We ran PBEsol on hexagonal LaPt3Al2 [P6/mmm, no. 191] and found that its mean atomic volume is 17.9 Å³ per atom.

When orthorhombic La2CoAg3Si4 [C222, no. 21] is calculated with AM05 (remark: not the ground state; doubtful: it includes the strain energy of another functional's geometry), the energy of mixing ΔE_mix (reference states: LaAg2Si2 and LaCo2Si2, both in space group I4/mmm) is 64.24 meV atom⁻¹.

We ran PET-OMat-S (machine-learned potential) on trigonal HfTi2Zn3 [P-3m1, no. 164] and found that its B0 is 113 GPa.

When CdI2-type hafnium disulphide (uniaxial strain ∥ [1-100]: +3%, transverse dimensions constant) is calculated with MACE-MPA-0+D3(BJ) (machine-learned potential), the ΔE vs. the undeformed cell is 8.939 meV atom⁻¹ and the stress along the uniaxial loading direction (positive for tension) is 4.279 GPa.

We ran rSCAN on hexagonal-diamond Ge [P63/mmc] (+1.2% biaxial strain in the (11-20) plane) and found that its mean atomic volume is 23.4 Å³ per atom. When unstrained Ge (Fd-3m) is measured, the volume is 22.63 Å³/atom (diffraction).

We ran HISS+SOC on tetragonal Zr2GaSb3 [P-4m2, no. 115] and found that its computed bandgap energy is 0.00 eV.

We ran PBEsol on Na2SnTeO6 [R3] and found that its ε(0) is 8.1.

We ran PBEsol on Al2Ga3N3O3 [Pmm2] and found that its orientationally averaged electronic relative permittivity εr,∞ is 4.225 and its orientationally averaged refractive index in the long-wavelength limit is 2.055.

When tetragonal La4Au3Li [P4/mmm, no. 123] is calculated with PET-OMat-S (machine-learned potential), the stiffness matrix element C44 is 14.64 GPa, the Poisson's ratio (Voigt–Reuss–Hill average) is 0.338, the aggregate compressional wave velocity VP is 2.745 km/s, the transverse wave speed cT in a polycrystalline solid is 1.357 km/s and the θD^el is 149.6 K.

When orthorhombic silicon disulfide is calculated with HSE06+D3, the distance from sulfur to the furthest atom in its first coordination sphere is 2.126 Å.

When ZnSnAs2 [I-42d] (on the lattice of ZnSnP2) is calculated with r2SCAN, the computed direct band gap is 0.888 eV. In the lab, unstrained ZnSnAs2 (I-42d) shows a band gap of 0.59 eV (single crystal).

We ran PBEsol on NaAgCdGeSe4 [I-4] (+0.5% uniaxial strain along [100]) and found that its lowest optical-branch frequency at the BZ center (negative for an imaginary mode) is 19.76 1/cm.

We ran PBEsol on cubic AgBC4N4 (silver tetracyanoborate) [P-43m, no. 215] and found that its mean atomic volume is 18.4 Å³ per atom.

We ran r2SCAN on rhombohedral AsOF [R-3m, no. 166] and found that its mean atomic volume is 12.8 Å³ per atom.

When orthorhombic Na4Ag2PSb [Amm2, no. 38] is calculated with optB88-vdW, the mean atomic volume is 24.0 Å³ per atom.

When cubic HfPt3 [Pm-3m, no. 221] (using the TiPt3 cell parameters) is calculated with MS-PBEl, the DOS within ~0.2 eV of EF is 0.053 states/eV per atom.

We ran HSE06 on LiHBrI [Pm] and found that its computed bandgap energy is 4.35 eV.

When Zr4AgZn [P4/mmm] is calculated with MACE-MPA-0 (machine-learned potential), the lowest optical-branch frequency at the BZ center (negative for an imaginary mode) is 74.14 1/cm.

When triclinic Cu2GaAlOSe3 [P1, no. 1] (using the Cu2InAlOSe3 cell parameters) is calculated with GW (G0W0@HSE06), the computed direct band gap is 1.668 eV.

When trigonal Ti3TaAl2C2 [P3m1, no. 156] is calculated with r2SCAN+D3(BJ)-ATM+SOC, the DOS within ~0.2 eV of EF is 0.339 states/eV per atom.

When BaMgAu [P4/nmm] is calculated with PBEsol, the enthalpy of formation is -0.54 eV per atom.

When hexagonal LiLa2C3O9F [P-6m2, no. 187] is calculated with PBEsol, the enthalpy of formation is -2.44 eV per atom.

We ran PBEsol on orthorhombic SnSe2 (tin(IV) selenide) [C2221, no. 20] and found that its lowest optical-branch frequency at the BZ center (negative for an imaginary mode) is -27.91 1/cm.

We ran PBEsol on tetragonal MnRu2Sn [P4/mmm, no. 123] and found that its mean atomic volume is 14.6 Å³ per atom.

We ran AM05 on trigonal Pt3Au2 [P-3m1, no. 164] (remark: doubtful: it includes the strain energy of another functional's geometry) and found that its enthalpy of formation is 0.06 eV per atom.

We ran HSE06 on tetragonal Ta2Tl [I4/mmm, no. 139] and found that its DOS within ~0.2 eV of EF is 0.498 states/eV per atom and its mean magnitude of the group velocity on the Fermi surface is 5.518 10⁵ m/s.

When trigonal Na2LiRhH6 [P-3m1, no. 164] ((0001) biaxial strain, ε = -1.6%) is calculated with AM05, the computed bandgap energy is 2.84 eV.

We ran r2SCAN on monoclinic ordered Zn0.25Hg0.75Se [Cm, no. 8] and found that its volumetric mass density is 7.368 g/cm³, its mean NN distance is 2.562 Å, its cell length a is 15.86 Å, its b-axis lattice constant is 4.259 Å, its unit-cell edge length c is 7.397 Å and its angle between the a and c axes of the conventional cell is 117.5 deg.

We ran r2SCAN on Rb2ZrBr5I [I4mm] (remark: without LO-TO splitting) and found that its top zone-centre optical mode is 228 1/cm.

We ran HSE06 on rhombohedral FrBaF3 [R3c, no. 161] and found that its computed direct band gap is 7.223 eV.

We ran PET-OMAD-S (machine-learned potential) on cubic NaAg3HfSe4 [P-43m, no. 215] and found that its mean atomic volume is 26.9 Å³ per atom.

We ran PBEsol on Sr4SbTe2Cl [I4/mmm] (-2.4% biaxial strain in the (100) plane) (remark: doubtful) and found that its orientationally averaged electronic relative permittivity εr,∞ is 7.077 and its orientationally averaged refractive index in the long-wavelength limit is 2.660.